Simulation summary

When aluminum on the gold site in AuCoCuIn [F$\bar{4}$3m] (doped with 12.5% aluminum) is calculated with LDA, the near-Fermi-level density of states (DOS, window half-width ≈ 0.4 eV) is 0.708 states/eV per atom.
We ran GGA-PBE on the NbTa$_5$ (100) surface [P2/m] (5.7 Å thick film) and found that its electron work function is 3.20 eV.
When a neutral interstitial oxygen atom in GaN$_4$ScY$_2$ [R3m] (32-site supercell) is calculated with LDA, the calculated width of the largest electronic gap close to E$_F$ is 0.532 eV and the calculated E$_{LUMO}$ − E$_{HOMO}$ is 0.532 eV.
We ran PW91 on TaV [Pm$\bar{3}$m] (remark: doubtful: it includes the strain energy of another functional's geometry) and found that its enthalpy of mixing ΔH$_{mix}$ with respect to pure Im$\bar{3}$m vanadium and Im$\bar{3}$m tantalum is 22.50 meV atom⁻¹.
We ran HSE on Al$_2$B$_{12}$CN$_{13}$ [P1] (near pair) and found that its calculated E$_{LUMO}$ − E$_{HOMO}$ is 2.438 eV.
We ran LDA on zinc on the magnesium site in ilmenite-type MgMnO$_3$ (1 out of 8) and found that its calculated width of the largest electronic gap close to E$_F$ is 1.482 eV and its calculated E$_{LUMO}$ − E$_{HOMO}$ is 1.482 eV.
When the CoMo (101) surface [P4/mmm] (17.0 Å thick film) is calculated with rVV10, the electron work function is 5.26 eV.
When Pt3Ni4 [C2/m] is calculated with GGA-PBE, the volume is 13.2 Å³/atom.
When neutral copper on the aluminum site (next to 12 Al) in Al$_7$Cu [Cmmm] (Cu-rich limit, 32-atom supercell) is calculated with PW91 (remark: doubtful: it includes the strain energy of another functional's geometry), the formation energy is -0.10 eV.
When H$_4$MgO$_4$Zn [C2/m] is calculated with HSE, the calculated width of the largest electronic gap close to E$_F$ is 4.975 eV and the calculated E$_{LUMO}$ − E$_{HOMO}$ is 4.975 eV.
When AsGaIn$_5$P$_2$Sb$_3$ [Pm] is calculated with PBE+D4 (remark: doubtful: it includes the strain energy of another functional's geometry), the E$_{form}$ is -0.06 eV/atom.
When BaSrTi2O6 [I4mm] is calculated with WC (remark: doubtful: it includes the strain energy of another functional's geometry), the BaTiO$_3$–SrTiO$_3$ mixing energy (P4mm endmembers as reference) is 8.425 meV atom⁻¹.
We ran PET-OMAD-S (machine-learned potential) on the AlAs$_3$In$_2$ (100) surface [I$\bar{4}$m2] (10.5 Å thick film) and found that its specific surface energy is 0.59 J/m2.
When Cs$_2$FI [P4/mbm] is calculated with vdW-DF-C09, the direction-averaged hole mass m$_h$ (harmonic mean) is 0.714 m_0.
We ran r²SCAN on PtSi$_4$Ti$_3$ [Pm] and found that its near-Fermi-level density of states (DOS, window half-width ≈ 0.4 eV) is 0.552 states/eV per atom.
When a neutral native zirconium interstitial in ordered Hf$_{0.25}$Zr$_{0.75}$O$_2$ [Pmm2] (24-site supercell) is calculated with SCAN, the calculated width of the largest electronic gap close to E$_F$ is 2.506 eV and the calculated E$_{LUMO}$ − E$_{HOMO}$ is 0.932 eV.
We ran SevenNet-l3i5 (machine-learned potential) on γ-CuTi and found that its volume is 14.4 Å³/atom. Experiment gives it a volume of 14.22 Å³/atom (diffraction).
When Mg5CdPb6O12 [I4mm] is calculated with GGA-PBE, the CBM effective mass is 0.35 m_0.
When the (110) surface of zinc-blende CdSe [F-43m] (6.4 Å film) is calculated with PBE+D3(BJ), the electron affinity (EA) is 4.07 eV. Experimentally, CdSe (wurtzite, P63mc) has an electron affinity of 4.95 eV (300 K).
When Al$_2$As$_3$Ga$_2$P [Fmm2] is calculated with HSE06+D4, the calculated VBM–CBM gap is 2.00 eV.
When the ordered Sn$_{0.5}$Si$_{0.5}$O$_2$ (010) surface [Cmmm] (9.6 Å thick film) is calculated with PW91 (remark: doubtful: it includes the strain energy of another functional's geometry), the specific surface energy is 1.21 J/m2.
We ran r²SCAN on the B20 NiSi (001) surface (13.4 Å thick film) and found that its specific surface energy is 0.86 J/m2.
When sulfur on the nitrogen site (site 4 of 4) in Hf$_3$N$_8$Pb$_3$ [Imm2] (1 out of 16) is calculated with GGA-PBE, the cell parameter a is 6.688 Å, the unit-cell parameter b is 6.674 Å, the c-axis lattice parameter is 9.692 Å, the mean distance between the dopant and its 4 nearest neighbours is 2.653 Å and the change in average atomic volume is 4.701 %.
We ran GGA-PBE on a neutral vacant oxygen site (6-fold site) in KNbO$_3$ [Amm2] (30-site supercell) (remark: doubtful) and found that its total spin moment m$_s$ of the cell is 0.397 μB and its maximum site-projected spin moment is 0.053 μB.